Simulation summary

crystal  symmetry  system  theory  volume [Å³ per atom]  observed
CoAg7  Fmmm  -  DFT-HSE06  17.2  -
CaZnOS  P6_3mc  -0.75% uniaxial strain along [11-20]  DFT (LDA)  16.4  -
MgAsO3  R-3  -  DFT (LDA)  10.4  -
La4Sc4SeS  C2/m  -  DFT-PBEsol  26.3  -
BeCdSSe  Pmm2  -  DFT-PBEsol  20.4  -
LiGaS2  I-42d  -  BEEF-vdW  20.4  LiGaS2 (Pna21): volume 20.01 Å³/atom (diffraction)
PtAu3  Pmm2  -  BEEF-vdW  17.9  -
Mg2C3  C2/m  +1.2% uniaxial strain along [001]  DFT-r2SCAN  10.9  -
LaLuNb2O8  Cm  +2% biaxial strain in the (001) plane  PET-MAD-S 1.6 (machine-learned potential)  13.5  -
CaSnP2O8  C2/m  -  DFT-HSE06  12.8  -
Ta2VGe6  C222  -  DFT-HSE06  15.4  -
MgTiIrGa  F-43m  -  TM  14.8  -